crystal & space group & case & measured & method & remark & result \\
\hline
InGaSe2 & P3m1 & freestanding sheet, thickness 1 layer & - & PBE+D3(BJ) & - & formation enthalpy -0.43 eV atom⁻¹ \\
Sn4Mg3CdO8 & - & freestanding sheet & - & MACE-MPA-0+D3(BJ) (machine-learned potential) & - & formation enthalpy -1.62 eV atom⁻¹ \\
LiYS2 & R-3m & Ti substituting for Y, 25% Ti & - & PBE & - & a 3.814 angstrom; c-axis lattice parameter 18.45 angstrom; average of the 6 shortest interatomic distances from the doping site 2.564 angstrom; atomic volume change ΔΩ/Ω0 -5.086 % \\
chalcopyrite AgAlS2 & - & - & band gap 3.13 eV (chalcopyrite) & PBE & - & calculated widest gap in the density of states around EF 1.918 eV; calculated occupied-unoccupied gap 1.918 eV \\
Si & P43212 & - & Si (Fd-3m): volume 20.02 Å³/atom (diffraction) & MACE-MPA-0 (machine-learned potential) & - & average volume per atom 18.0 Å^3/atom \\
Cu2InGaSe4 & I-4 & Sn substituting for Ga, 1 in 4 & - & PBE+D3(BJ) & doubtful: it includes the strain energy of another functional's geometry & substitution energy E_sub 1.21 eV \\
AuSn2 & Fm-3m & - & AuSn2 (Pbca): volume 23.72 Å³/atom (diffraction) & PBEsol & - & average volume per atom 24.8 Å^3/atom \\
Ta3Ge5Si(001) slab & C2 & 6.8 Å thick & - & PBEsol & - & work function Φ 4.64 eV \\
ZB GaAs(110) slab & - & 22.4 Å thick & electron affinity 4.07 eV (single crystal, (110) face, photoelectric threshold minus gap) & PBEsol & - & EA 4.40 eV \\
SiGeN2O & P2_1 & - & - & LDA & - & average volume per atom 12.6 Å^3/atom \\
InAs & - & (110) slab, thickness of about 9 Å, with substitution of the outermost As by N & - & HSEsol & - & calculated bandgap 0.18 eV \\
HfSiSe(100) slab & P4/nmm & 5.4 Å thick & - & PBEsol & - & work function Φ 4.50 eV \\